Fe3Ge [Fm-3m, No. 225], +2.4% [111] uniaxial strain, lateral dimensions fixed; optB88-vdW; net magnetization: 1.32 μ_B/atom [lab value: unstrained Fe3Ge (Fm-3m): saturation moment per atom = 1.323 μB (saturation magnetisation)]
TiPdSi2 [Pmn2_1, No. 31]; LDA (remark: doubtful: it includes the strain energy of another functional's geometry); formation energy per atom: -0.60 eV atom⁻¹
ordered BCl1.5I1.5 [Pm, No. 6], under an applied pressure of 1.5 GPa; HSE06+D3; calculated energy gap: 3.84 eV
ordered Mg0.5Zn0.5Hf0.25Zr1.75 [I4mm, No. 107], uniaxial [001] strain of +2%; PBEsol (remark: without LO-TO splitting); top zone-centre optical mode: 233 cm^-1